DFT results

As1 Ba3 Cl3 (Pm-3m) by r2SCAN+rVV10 => modulus of rigidity 18 GPa, Young's modulus 45 GPa
C1 Ga2 V2 (P6_3/mmc) by r²SCAN => modulus of rigidity 98 GPa, Young's modulus 243 GPa
CuMg2GaSe4 (I-42m) by r²SCAN => modulus of rigidity 22 GPa, Young's modulus 59 GPa
Cr2 O24 P4 Pb1 Sn3 (P1) by r2SCAN+rVV10 => modulus of rigidity 31 GPa, Young's modulus 76 GPa
As4 Cs1 Ni4 Rh4 Zn2 (P4/mmm) by r2SCAN+rVV10 => modulus of rigidity 42 GPa, Young's modulus 110 GPa
Na2 S4 Ti1 Zn1 (I-4) by r²SCAN => modulus of rigidity 10 GPa, Young's modulus 28 GPa
Co1 Ir1 Mg1 (Cmcm) by GGA-PBEsol => modulus of rigidity 72 GPa, Young's modulus 190 GPa
Ag4Cd2Al3 (P63/mmc) by r²SCAN => modulus of rigidity 36 GPa, Young's modulus 95 GPa
Pd4Au3Bi (I4/mmm) by r2SCAN+rVV10 => modulus of rigidity 32 GPa, Young's modulus 91 GPa
R-Nb2O5 by r²SCAN => modulus of rigidity 55 GPa, Young's modulus 149 GPa; vs lab value: Nb2O5 (P2/m): shear modulus = 58.5 GPa (polycrystal, 295 K, sonic resonance); Nb2O5 (phase not stated): Young's modulus = 150 GPa (ceramic, 293 K, hot pressed, approximate value)
CaThN2 (I41/amd) by r²SCAN => modulus of rigidity 72 GPa, Young's modulus 182 GPa
As1 Os1 P1 Si1 (Pnma) by r²SCAN => modulus of rigidity 126 GPa, Young's modulus 304 GPa